CoNi$_{2}$Pd (R$\bar{3}$m, No. 166) was studied in PBEsol, where its bulk modulus equals 220 GPa.

BrF$_{2}$Rb (P6$_{3}$/mmc, No. 194) was studied in LDA, where its computed smallest direct gap equals 2.697 eV.

HgTe (F$\bar{4}$3m, No. 216) (-1.5% uniaxial strain along [110]) was studied in r2SCAN (remark: doubtful: the differences between the cells may be largely numerical noise or rounding), where its mean lattice thermal conductivity at 300 K equals 1.203 W/(m K) and its mean lattice thermal conductivity at 300 K with a single isotope of each element equals 1.206 W/(m K). When HgTe (F-43m) is measured, the thermal conductivity is 2 W/(m K) (298 K, undoped).

Within r2SCAN, AlAu$_{2}$GaO$_{4}$ (P$\bar{6}$m2, No. 187) is found to have a formation energy of -1.70 eV per atom.

Within rev-vdW-DF2, tungstenite (S$_{2}$W) (P6$_{3}$/mmc, No. 194) is found to have a volume of 18.0 Å³ per atom. Experiment gives S2W (P63/mmc) a volume of 17.68 Å³/atom (diffraction).

TaRuCu2 (I4/mmm) was studied in PET-MAD-S 1.6 (machine-learned potential), where its formation energy equals -0.08 eV per atom.

Ag$_{2}$GaInSeTe$_{3}$ (P1, No. 1) was studied in HSE06, where its computed band gap equals 1.09 eV.

Within PBEsol, Nb$_{3}$Ta$_{8}$Zr (C2/m, No. 12) is found to have a longitudinal speed of sound in a polycrystal of 4.262 km/s, a transverse speed of sound in a polycrystal of 1.920 km/s and an elastic Debye temperature of 246.2 K.

Cu$_{5}$Pt (P$\bar{6}$2m, No. 189) was studied in r2SCAN, where its density of states within about 0.2 eV of the Fermi level equals 0.341 states/eV per atom, its Drude plasma energy (mean over directions) equals 6.868 eV, its Drude plasma energy (in the basal plane) equals 7.060 eV, its Drude plasma energy (along c) equals 6.466 eV, its resistivity times mean free path, ρλ (mean over directions) equals 8.435 10⁻¹⁶ Ω m² and its resistivity times mean free path, ρλ (in the basal plane) equals 7.982 10⁻¹⁶ Ω m².

At$_{3}$Ca$_{5}$P$_{3}$Sr (Cm, No. 8) (at 1.5 GPa) was studied in optPBE-vdW, where its volume equals 30.7 Å³ per atom.

HfZnGa2 (P4/mmm) (on the lattice of TiZnGa2) was studied in AM05, where its density of states within about 0.2 eV of the Fermi level equals 0.229 states/eV per atom and its mean Fermi velocity equals 9.362 10⁵ m/s.

BeMg$_{3}$Te$_{4}$ (I$\bar{4}$2m, No. 121) was studied in MACE-MPA-0 (machine-learned potential), where its volume equals 31.1 Å³ per atom.

Within r2SCAN+D3(BJ), LiAgGa2Te4 (I-42m) is found to have a hole mass (harmonic mean over directions) of 0.291 m_e.

Cl$_{5}$Cs$_{2}$OTa (I4mm, No. 107) was studied in MACE-MPA-0 (machine-learned potential), where its volume equals 32.7 Å³ per atom.

Within PBEsol, AgRh$_{2}$Ru$_{3}$ (P3m1, No. 156) is found to have a formation energy of 0.16 eV per atom.

Within PBEsol+D3, S$_{2}$Se$_{3}$Zn$_{5}$ (Imm2, No. 44) is found to have a formation energy of -0.67 eV per atom.